Calculated properties

SevenNet-0 (machine-learned potential) gives Na6BiSbO8 (P2) (-1.5% equibiaxial strain in (100)) a cell volume per atom of 12.9 Å^3/atom.

SevenNet-0 (machine-learned potential) gives Fe2IrNi3B6 (Amm2) (remark: doubtful: it relaxed to a cell whose proportions differ from the given one's by over 8%) a cell volume per atom of 8.5 Å^3/atom.

DFT-PBEsol gives CoNiTi2O6 (R3) (uniaxial strain ε = +1.2% along [0001]) (remark: not the ground state) a cell volume per atom of 9.9 Å^3/atom.

rigid-ion Morse (force field) predicts that NiAs-type BaO (P63/mmc) (-1% biaxial strain in the (0001) plane) has a cell volume per atom of 20.6 Å^3/atom.

DFT (r2SCAN) predicts that Cs4PtPd (R-3m) has a cell volume per atom of 46.8 Å^3/atom.

PBE+D3(BJ) predicts that W2S3Se (P3m1) has a cell volume per atom of 18.0 Å^3/atom.

DFT-PBEsol predicts that NbFe6Sn6 (P6/mmm) has a cell volume per atom of 16.1 Å^3/atom.

GFN1-xTB (tight binding) gives Ti5SiN8 (I-4) a cell volume per atom of 10.6 Å^3/atom.

DFT (LDA) gives wurtzite cadmium telluride (P63mc) (-2% equibiaxial strain in (0001)) a cell volume per atom of 32.7 Å^3/atom. Measurements on unstrained CdTe (F-43m) find a volume of 34.01 Å³/atom (diffraction).

DFT-PBEsol predicts that InGaPSb (Pm) has a cell volume per atom of 26.8 Å^3/atom.

DFT-PBE predicts that CoCuAl2 (P4/mmm) has a cell volume per atom of 12.6 Å^3/atom.

DFT (LDA) predicts that HfTaV2S8 (P2/m) has a cell volume per atom of 17.5 Å^3/atom.

PET-OMAD-S (machine-learned potential) gives In2B3N5 (Imm2) a cell volume per atom of 8.9 Å^3/atom.

DFT (r2SCAN) gives GeSiO4 (F-43m) a cell volume per atom of 18.7 Å^3/atom.

GFN1-xTB (tight binding) predicts that Pb4TeSe3 (Pm-3m) (uniaxial strain ε = -3.6% along [111]) has a cell volume per atom of 27.0 Å^3/atom.

DFT-PBE gives Na2PbGeO4 (P-3m1) (pressurized to 4 GPa) a cell volume per atom of 16.2 Å^3/atom.

rev-vdW-DF2 predicts that NbW3S8 (Imm2) has a cell volume per atom of 18.2 Å^3/atom.

DFT-PBE predicts that 10H-silicon carbide (P3m1) has a cell volume per atom of 10.5 Å^3/atom. Measurements on it find a volume of 10.34 Å³/atom (diffraction).

DFT-PBEsol predicts that sodium arsenide (Na3As) (Fm-3m) has a cell volume per atom of 22.3 Å^3/atom. In experiments on Na3As (P63/mmc), the volume is 25.17 Å³/atom (diffraction).

SevenNet-l3i5 (machine-learned potential) predicts that Pb3HfSn2O9 (P4/mmm) has a cell volume per atom of 14.1 Å^3/atom.

DFT-PBE gives Sc3BPb (Pm-3m) a cell volume per atom of 20.5 Å^3/atom. When it is measured, the volume is 19.75 Å³/atom (diffraction).

PET-OMat-S (machine-learned potential) gives YMg4In (F-43m) a cell volume per atom of 25.1 Å^3/atom.

vdW-DF-cx gives CuGaO2 (Cmmm) a cell volume per atom of 12.7 Å^3/atom. In the lab, CuGaO2 (R-3m) shows a volume of 11.32 Å³/atom (diffraction).

DFT (LDA) gives CsNaF2 (P4/mmm) a cell volume per atom of 20.2 Å^3/atom.

SevenNet-0 (machine-learned potential) predicts that cadmium metastannate (CdSnO3) (C2/m) has a cell volume per atom of 14.2 Å^3/atom.

DFT-PBEsol predicts that LiInO2 (I41/amd) (-2.4% biaxial strain in the (001) plane) has a cell volume per atom of 10.9 Å^3/atom.

MACE-MPA-0 (machine-learned potential) predicts that Fe2PdNi (P4/mmm) (-1.5% equibiaxial strain in (001)) has a cell volume per atom of 12.5 Å^3/atom.

DFT-PBE predicts that V2AlO4 (I41/amd) (-1.5% equibiaxial strain in (001)) has a cell volume per atom of 10.0 Å^3/atom. In experiments on unstrained V2AlO4 (Fd-3m), the volume is 9.82 Å³/atom (diffraction).

DFT (r2SCAN) gives PbSnS2 (Pmm2) a cell volume per atom of 26.1 Å^3/atom.

DFT (r2SCAN) predicts that vanadium phosphide (VP) (Fm-3m) (remark: doubtful) has a cell volume per atom of 13.8 Å^3/atom. As measured, VP (P63/mmc) has a volume of 13.62 Å³/atom (diffraction).

vdW-DF2 predicts that palladium (Pd) (I4/mmm) has a cell volume per atom of 17.3 Å^3/atom. When Pd (Fm-3m) is measured, the volume is 14.71 Å³/atom (diffraction).

DFT-PBEsol predicts that Ba2PCl (R-3m) (uniaxial strain ε = +1.6% along [11-20]) has a cell volume per atom of 34.1 Å^3/atom. When unstrained Ba2PCl (R-3m) is measured, the volume is 35.15 Å³/atom (diffraction).